Computed values

Crystal, Space group, Theory, Result, experiment
CeNiSn, P63/mmc, DFT (r2SCAN), average volume per atom 22.0 A^3/atom, CeNiSn (Pnma): volume 21.77 Å³/atom (diffraction)
K2SiF6 (potassium hexafluorosilicate), Fm-3m, GW (G0W0 from PBE), "theoretical direct gap E_g,dir 12.41 eV", "optical gap 9.6 eV (powder, 7.3 K, exciton peak in synchrotron VUV luminescence excitation spectrum)"